Q: What does LDA give for GeCr2SiTe6 (R3)?
A: The maximum local spin moment is 2.716 Bohr magnetons.

Q: What does PBEsol give for CuBaF4 (Cmc21)?
A: The maximum local spin moment is 0.720 Bohr magnetons.

Q: What does r2SCAN give for the point defect Ti_In (next to 4 As) in GaIn2PAs2 (Imm2) (1 in every 10 substituted)?
A: The maximum local spin moment is 0.727 Bohr magnetons.

Task: estimate the PBEsol result for the neutral point defect Pa_i in sodium octafluoroprotactinate (Na3PaF8) (I4/mmm) (24-atom supercell) (remark: doubtful).
Answer: maximum local spin moment 0.964 Bohr magnetons

Task: estimate the r2SCAN result for SnTiMn2O6 (R3).
Answer: maximum local spin moment 4.170 Bohr magnetons

Task: estimate the HSEsol result for a sheet of MnPSe3 (remark: not the ground state).
Answer: maximum local spin moment 4.482 Bohr magnetons

Q: What does PBEsol give for a (100) slab of AlVLi2O4 (film thickness ~10 Å, plane indexed on the ordered lattice, Co replacing the outermost V atoms)?
A: The maximum local spin moment is 2.277 Bohr magnetons.

Q: What does PBE give for the neutral point defect O_i in WMoO6 (P4mm) (32-atom supercell) (remark: doubtful)?
A: The maximum local spin moment is 1.710 Bohr magnetons.

Task: estimate the PBE result for Sc12Ga4CN15 (R3m) (remark: doubtful).
Answer: maximum local spin moment 0.023 Bohr magnetons

Q: What does PBEsol give for the neutral point defect v_Ga (site 1 of 2) in defect chalcopyrite cadmium selenogallate (35-atom supercell)?
A: The maximum local spin moment is 0.198 Bohr magnetons.

Task: estimate the PBE result for TiVZrHfO8 (Pm).
Answer: maximum local spin moment 1.026 Bohr magnetons

Task: estimate the r2SCAN+rVV10 result for H2CoO2 (C2/m).
Answer: maximum local spin moment 2.597 Bohr magnetons

Q: What does PBEsol give for CrAgSeTe(11-20) (R3m) (3.8-Å-thick slab)?
A: The maximum local spin moment is 3.264 Bohr magnetons.

Q: What does HSE03 give for vanadium(IV) selenide (VSe2) (P-3m1) (remark: not the ground state)?
A: The maximum local spin moment is 1.377 Bohr magnetons.

Task: estimate the WC result for Na6MnTe4 (P63mc).
Answer: maximum local spin moment 4.452 Bohr magnetons

Q: What does PBE give for a (110) slab of FeNi (approximately 9 Å thick, {100} in cubic notation, with ruthenium replacing the outermost iron)?
A: The maximum local spin moment is 2.752 Bohr magnetons.

Task: estimate the PBE0 result for C2/c clinoferrosilite (iron(II) metasilicate).
Answer: maximum local spin moment 3.463 Bohr magnetons

Task: estimate the PBE result for cobaltous carbonate (CoCO3) (R-3c).
Answer: maximum local spin moment 2.576 Bohr magnetons

Q: What does r2SCAN give for Br substituting for O (site 1 of 4) in Lu2TaNbO8 (P2) (1 in 16) (remark: doubtful)?
A: The maximum local spin moment is 0.381 Bohr magnetons.

Task: estimate the r2SCAN result for Al4CuCdO8 (F-43m).
Answer: maximum local spin moment 0.633 Bohr magnetons

Task: estimate the PBEsol result for a (110) slab of europous oxide (EuO) (thickness of about 9 Å, with substitution of the outermost Eu by Gd).
Answer: maximum local spin moment 6.778 Bohr magnetons

Q: What does PBE+U give for CoNaK2F6 (F-43m)?
A: The maximum local spin moment is 3.235 Bohr magnetons.

Q: What does HSE06 give for Al substituting for Si (next to 1 Si and 3 Sn) in Si2GeSn (P3m1) (1 in 18)?
A: The maximum local spin moment is 0.136 Bohr magnetons.

Task: estimate the rev-vdW-DF2 result for a two-dimensional structure of ReCu2Br6 (R-3) (1 layer thick).
Answer: maximum local spin moment 2.172 Bohr magnetons

Task: estimate the PBE result for the point defect Zn_Ga (site 2 of 3) in Nb3Ga3N8 (Pm) (1 in every 6 substituted).
Answer: maximum local spin moment 0.108 Bohr magnetons

Q: What does r2SCAN give for the neutral point defect v_In in GaInS3 (R3c) (30-atom supercell)?
A: The maximum local spin moment is 0.274 Bohr magnetons.

Q: What does LDA give for VFeLiO4 (Cmcm)?
A: The maximum local spin moment is 3.485 Bohr magnetons.

Q: What does r2SCAN give for a two-dimensional structure of ReMoW2Se8?
A: The maximum local spin moment is 0.576 Bohr magnetons.

In the lab, CuCrS2 (R3m) shows an ordered moment of 2.37 μB (for Cr, by neutron diffraction).
Q: What does optB88-vdW give for copper chromium disulfide (CuCrS2) (R3m)?
A: The maximum local spin moment is 2.784 Bohr magnetons.

Q: What does r2SCAN give for potassium tetrachloridoferrate(III) (KFeCl4) (P21/c)?
A: The maximum local spin moment is 3.906 Bohr magnetons.

Task: estimate the LDA result for a two-dimensional structure of V2Cl3Br3.
Answer: maximum local spin moment 2.215 Bohr magnetons

Task: estimate the PBEsol result for the (110) surface plane of chromium(III) tantalate (CrTaO4) (I41md) (4.6-Å-thick slab).
Answer: maximum local spin moment 2.236 Bohr magnetons